rhombohedral Po: theory against experiment

### Lattice constant a
| source | value | notes |
|---|---|---|
| DFT-PBEsol | 4.763 Å | calculated |
| measured | 5.093 Å | β (A10) |
| measured | 5.09 Å | R-3m, above 348 K, hexagonal axes |

### Lattice constant c
| source | value | notes |
|---|---|---|
| DFT-PBEsol | 5.445 Å | calculated |
| measured | 4.927 Å | β (A10) |
| measured | 4.93 Å | R-3m, above 348 K, hexagonal axes |

### Band gap
| source | value | notes |
|---|---|---|
| PBEsol+SOC | 0.00 eV | calculated |
| SG4 | 0.00 eV | calculated |
| DFT-HSE06 | 0.00 eV | calculated |
| r2SCAN+rVV10 | 0.00 eV | calculated |
| DFT-PBEsol | 0.00 eV | calculated |
| TASK | 0.00 eV | calculated |
| HSE12 | 0.00 eV | calculated |
| N12-SX | 0.00 eV | calculated |
| HSE03 | 0.00 eV | calculated |
| DFT (LDA) | 0.00 eV | calculated |
| measured | 0 eV | β, simple rhombohedral, metallic, no gap |

### Density
| source | value | notes |
|---|---|---|
| DFT-PBEsol | 9.723 g/cm³ | calculated |
| r2SCAN+rVV10 | 9.52 g/cm³ | calculated |
| measured | 9.4 g/cm³ | β, hexagonal, 293 K |
| measured | 9.5 g/cm³ | β |
| measured | 9.398 g/cm³ | beta |
| measured | 9.51 g/cm³ | β, 293 K |

### Volume
| source | value | notes |
|---|---|---|
| DFT-HSE06 | 36.26 Å³/atom | calculated |
| r2SCAN+rVV10 | 36.44 Å³/atom | calculated |
| HSE03 | 36.43 Å³/atom | calculated |
| PET-MAD-S 1.6 (machine-learned potential) | 36.78 Å³/atom | calculated |
| SG4 | 35.12 Å³/atom | calculated |
| DFT-PBEsol | 35.69 Å³/atom | calculated |
| measured | 36.61 Å³/atom | diffraction |